formula; symmetry; system; method; remark; volume [Å³/atom]; expt.
S; P3221; +0.75% uniaxial strain along [0001]; rVV10; doubtful: it relaxed to a cell whose proportions differ from the given one's by over 8%; 24.0; unstrained S (Fddd): volume 25.76 Å³/atom (298 K, diffraction)
monoclinic ordered PbSnTe1.5Se0.5; Cm; -; HSE06; -; 32.3; -
orthorhombic KTlInBr3; Imm2; -; PBEsol; -; 34.9; -
Sn3GeRuP4; P1; -; PET-MAD-S 1.6 (machine-learned potential); -; 21.1; -
rhombohedral PdPbF6; R-3; -; r2SCAN; doubtful: two programs disagree under PBEsol; 15.4; -
hexagonal YAu2Al3; P6/mmm; -; PBEsol; -; 18.3; -
LaSnC; P4/nmm; -; GAM; -; 25.0; -
trigonal PbCd2SSe2; P3m1; -; r²SCAN-L; -; 24.3; -
orthorhombic WAl; Cmcm; -; mBEEF; -; 14.8; -
tetragonal CaSnS2; P4/mmm; biaxially strained by -1.5% in the (001) plane; HSE06; -; 23.3; -
ZnHgSeTe; Cm; -; HSE06; -; 29.1; -
monoclinic InSbS3; C2/m; -; HSE06+D3(BJ); -; 23.1; -
RbNa2P; R-3m; -; PBEsol; -; 28.8; -
tetragonal ordered CdS0.2Te0.8; I-4; -; AM05; -; 32.1; -
tetragonal InSn; P4/mmm; -; PBEsol; -; 26.1; -
orthorhombic NbMo5PtCu; Pmm2; -; r2SCAN; -; 15.3; -
1T-TiS2; P-3m1; -2% uniaxial strain along [11-20]; GFN1-xTB (tight binding); doubtful: it relaxed to a cell whose proportions differ from the given one's by over 8%; 17.2; unstrained TiS2 (P-3m1): volume 19.14 Å³/atom (diffraction)
reidite (ZrSiO4); I41/a; -; PET-MAD-S 1.6 (machine-learned potential); -; 9.8; volume 10.09 Å³/atom (diffraction)
hexagonal Ca2NI; P63/mmc; 1.5 GPa; PBEsol; -; 21.4; -
SrCaNI; R-3m; -; SCAN+rVV10; -; 24.6; -
rock-salt SnTe; Fm-3m; -; r2SCAN; -; 32.3; volume 31.55 Å³/atom (diffraction)
tetragonal Sr2BiCl2; I4/mmm; -; r2SCAN; -; 32.6; -
orthorhombic Ga2AlN2P; Imm2; biaxially strained by +0.5% in the (100) plane; MACE-MPA-0 (machine-learned potential); -; 14.1; -
monoclinic MgRhZn; Pm; -; vdW-DF2; -; 16.5; -